Calculated properties

L12 Pt3Mn (with the lattice vectors of Pt3Zn) was studied in CHGNet 0.3.0 (machine-learned potential), where its VRH shear modulus G equals 22.40 GPa, its Young's modulus (Voigt–Reuss–Hill average) equals 64.03 GPa, its C11 equals 168.7 GPa, its C12 equals 141.8 GPa, its C44 equals 31.59 GPa and its Poisson's ratio (Hill) equals 0.429.
HfO2 [P42/nmc] was studied in DFT (r2SCAN), where its VRH shear modulus G equals 64.36 GPa, its Young's modulus (Voigt–Reuss–Hill average) equals 174.6 GPa, its structural energy difference relative to the Pca21 form equals 27.37 meV atom⁻¹ and its Poisson's ratio (Hill) equals 0.357. In the lab, HfO2 (P21/c) shows a shear modulus of 109.2 GPa (powder, sonic resonance at room temperature). In the lab, HfO2 (monoclinic, P21/c) shows a Young's modulus of 240 GPa (298 K). In the lab, HfO2 (phase not stated) shows a Poisson's ratio of 0.25 (bulk value).
Within SevenNet-l3i5+D3(BJ) (machine-learned potential), ordered Sn0.5Si0.5O2 [P2_1, No. 4] is found to have a VRH shear modulus G of 22.52 GPa, a Young's modulus (Voigt–Reuss–Hill average) of 53.17 GPa, a Poisson's ratio (Hill) of 0.181, an aggregate compressional wave velocity V_P of 3.764 km/s, a transverse sound velocity v_t of the polycrystalline aggregate of 2.350 km/s and a Debye temperature from elastic constants of 317.5 K.
beryllium selenide (BeSe) [F-43m, No. 216] (with the lattice vectors of BeS) was studied in r2SCAN+D4, where its VRH shear modulus G equals 69.79 GPa, its Young's modulus (Voigt–Reuss–Hill average) equals 181.4 GPa, its C11 equals 212.1 GPa, its C12 equals 120.4 GPa and its C44 equals 92.52 GPa.
Within WC, Cu2InGaO4 [P-3m1] is found to have a VRH shear modulus G of 40.81 GPa, a Young's modulus (Voigt–Reuss–Hill average) of 112.3 GPa, a C11 of 194.9 GPa, a C12 of 87.83 GPa and a C13 of 115.7 GPa.
Within DFT-PBE, AlCu2InO4 [P-3m1, No. 164] (with the lattice vectors of ScCu2InO4) is found to have a VRH shear modulus G of 33.04 GPa, a Young's modulus (Voigt–Reuss–Hill average) of 88.20 GPa, a C11 of 105.5 GPa, a C12 of 61.02 GPa and a C13 of 60.96 GPa.
HgZn4Se3Te2 [R3m, No. 160] was studied in SevenNet-l3i5 (machine-learned potential), where its VRH shear modulus G equals 17.23 GPa, its Young's modulus (Voigt–Reuss–Hill average) equals 46.03 GPa, its C11 equals 71.64 GPa, its C12 equals 34.08 GPa, its C13 equals 30.69 GPa and its C33 equals 87.74 GPa.
Within DFT-PBE, R8 Si [R-3] (remark: doubtful) is found to have a VRH shear modulus G of 60.87 GPa, a Young's modulus (Voigt–Reuss–Hill average) of 145.7 GPa, a Poisson's ratio (Hill) of 0.197, a Vickers hardness predicted by an empirical model of 9.191 GPa, an aggregate compressional wave velocity V_P of 7.936 km/s and a transverse sound velocity v_t of the polycrystalline aggregate of 4.876 km/s. When Si (Fd-3m) is measured, the shear modulus is 66.2 GPa and the transverse speed of sound is 5.39 km/s (single crystal). When Si (cubic, Fd-3m) is measured, the Knoop hardness is 1150 kgf/mm², or 11.28 GPa (298 K). When Si (diamond cubic, Fd-3m) is measured, the Poisson's ratio is 0.28 (300 K, (100) orientation). When Si (diamond structure, Fd-3m) is measured, the longitudinal speed of sound is 8.433 km/s. When Si (phase not stated) is measured, the Young's modulus is 160 GPa (polycrystal, microscale structure).
ordered Cd0.5Zn0.5S [P3m1, No. 156] was studied in PET-OMAD-S (machine-learned potential), where its VRH shear modulus G equals 23.88 GPa, its Young's modulus (Voigt–Reuss–Hill average) equals 63.95 GPa, its C11 equals 95.50 GPa, its C12 equals 50.55 GPa, its C13 equals 45.61 GPa and its C33 equals 123.3 GPa.
Within DFT (r2SCAN), γ-trigermanium tetranitride [Fd-3m, No. 227] is found to have a VRH shear modulus G of 181.9 GPa, a Young's modulus (Voigt–Reuss–Hill average) of 438.3 GPa, a C11 of 404.2 GPa, a C12 of 168.7 GPa and a C44 of 243.5 GPa. In the lab, it shows a shear modulus of 141 GPa (γ, spinel, nanoindentation).
Within MACE-MPA-0 (machine-learned potential), Pd3Rh3SbBi5 [Cm] is found to have a VRH shear modulus G of 30.81 GPa, a Young's modulus (Voigt–Reuss–Hill average) of 83.49 GPa, a Poisson's ratio (Hill) of 0.355, an aggregate compressional wave velocity V_P of 3.480 km/s, a transverse sound velocity v_t of the polycrystalline aggregate of 1.650 km/s and a Debye temperature from elastic constants of 197.4 K.
Within PET-MAD-S 1.6+D3(BJ) (machine-learned potential), NaHgSb [P6_3/mmc, No. 194] is found to have a VRH shear modulus G of 14.25 GPa, a Young's modulus (Voigt–Reuss–Hill average) of 37.18 GPa, a C11 of 90.81 GPa, a C12 of 52.51 GPa, a C13 of 8.52 GPa and a C33 of 29.71 GPa.
Sn2GeSi3N8 [Pm] was studied in SevenNet-l3i5 (machine-learned potential), where its VRH shear modulus G equals 57.63 GPa, its Young's modulus (Voigt–Reuss–Hill average) equals 154.8 GPa, its Poisson's ratio (Hill) equals 0.343, its Vickers hardness predicted by an empirical model equals 8.702 GPa, its aggregate compressional wave velocity V_P equals 7.235 km/s and its transverse sound velocity v_t of the polycrystalline aggregate equals 3.536 km/s.
Within MACE-MPA-0 (machine-learned potential), Ga2AlPAs2 [C2, No. 5] is found to have a VRH shear modulus G of 39.60 GPa and a Young's modulus (Voigt–Reuss–Hill average) of 101.6 GPa.
ZrCo3P2 [P6/mmm, No. 191] was studied in PET-OMat-S (machine-learned potential), where its VRH shear modulus G equals 77.19 GPa, its Young's modulus (Voigt–Reuss–Hill average) equals 204.9 GPa, its C11 equals 305.4 GPa, its C12 equals 121.9 GPa, its C13 equals 143.1 GPa and its C33 equals 366.6 GPa.
ScAlP2 [P3m1, No. 156] was studied in PET-OMat-S (machine-learned potential), where its VRH shear modulus G equals 15.00 GPa, its Young's modulus (Voigt–Reuss–Hill average) equals 41.89 GPa, its C11 equals 91.54 GPa, its C12 equals 48.14 GPa, its C13 equals 55.88 GPa and its C33 equals 104.6 GPa.